Computed values

When ZrMnCoGe (space group F-43m) (on the lattice of TiMnCoGe) is calculated with PBEsol, the lowest zone-center optical phonon frequency (negative if imaginary) is 253.0 cm^-1.
We ran r2SCAN on Li2ThSnSe4 (space group P2/m) (-3% biaxial strain in the (001) plane) and found that its lattice parameter a is 6.663 Å, its unit-cell edge length b is 4.096 Å, its length of lattice vector c is 7.467 Å, its mass density is 5.878 g/cm³, its average distance from each atom to its closest neighbor is 2.850 Å and its shortest Li nearest-neighbour distance is 2.815 Å.
When NaRb2TlF6 (space group R-3) (-0.75% biaxial strain in the (0001) plane) is calculated with r2SCAN, the atomic volume is 16.9 Å³/atom.
We ran HLE16 on Ag2HgGeS3Se (space group Cm) and found that its electron band mass is 0.21 m0.
When unstrained SnS (alpha-SnS, orthorhombic Pnma) is measured, the smallest direct gap is 1.3 eV (single crystal, 300 K, spectroscopic ellipsometry). We ran B1WC on herzenbergite (tin(II) sulfide) (-3.6% biaxial strain in the (010) plane, other dimensions held) and found that its calculated minimum direct energy gap is 1.490 eV.
We ran PBEsol on NaAgSe (space group Cmme) and found that its mass density is 4.379 g/cm³, its average distance from each atom to its closest neighbor is 2.595 Å, its lattice parameter a is 6.938 Å, its length of lattice vector c is 5.615 Å and its mean bond length between the Se site and its 2 nearest neighbours is 2.448 Å.
When In4AlSb5 (space group I-4m2) is calculated with HSE06, the mass density is 5.373 g/cm³, the average distance from each atom to its closest neighbor is 2.789 Å, the lattice parameter a is 4.583 Å, the length of lattice vector c is 32.23 Å and the mean bond length between the Sb site and its 4 nearest neighbours is 2.802 Å.
When Ca2SnSe2S2 (space group Pbam) is calculated with r2SCAN+D3(BJ)-ATM, the hole effective mass (harmonic mean over directions) is 0.566 m0 and the energy of mixing ΔE_mix (reference states: Ca2SnS4 and Ca2SnSe4, both in space group Pbam) is -25.46 meV per atom.